Calculated properties

ScAlO3 [R3], Mn substituting for Sc (site 2 of 2), 1 in 8 by RPBE → net spin moment of the cell 4 μB, largest spin moment on one atom 3.567 μB
B2 rhodium aluminide by PBE → lattice constant a 3.001 Å, density 7.978 g/cm³, mean distance to the nearest neighbour 2.599 Å, shortest distance between two atoms 2.599 Å [expt.: a = 2.99 Å (CsCl type), density = 8.1 g/cm³ (X-ray)]
In2Al3As5 [I-4m2], (100) surface, 8.3 Å film by PBEsol → electron affinity 4.17 eV
SnGeSeTe [R3m], neutral tin vacancy, 28-atom cell by r2SCAN → largest shift of a host atom 0.223 Å
NbTiSi4 [F222], (110) surface, 4.1 Å film by PBE (remark: doubtful) → density of states within about 0.2 eV of the Fermi level 0.778 states/eV per atom
Hf2ZrTaSe8 [P2/m], Sn substituting for Hf (site 2 of 2), 1 in 4 by PBE+D3(BJ) → substitution energy 3.52 eV
NiRuGeSi [P21], (100) surface, 14.0 Å film by vdW-DF → work function 4.20 eV
cadmium bromide, isolated sheet by HSE06 → computed widest gap near the Fermi level 4.462 eV, computed gap between filled and empty levels 4.462 eV
hafnium oxide [Pbca], (001) surface, 5.0 Å film by PBEsol → surface energy 1.70 J/m²
CuPbSrO3 [Imm2], (100) surface, 7.0 Å film by PBEsol → work function 2.63 eV
boron subarsenide (B6As), neutral arsenic antisite on the boron site (next to 6 B), 28-atom cell by PBE → mean outward shift of the defect site's first shell of neighbours 0.155 Å, largest shift of a host atom 0.357 Å
InTe [R3m], sheet, 1 layer by r²SCAN+rVV10 → computed band gap 1.99 eV [expt.: InTe (P63/mmc): band gap = 2.1 eV (film, 1 layer, scanning tunnelling spectroscopy)]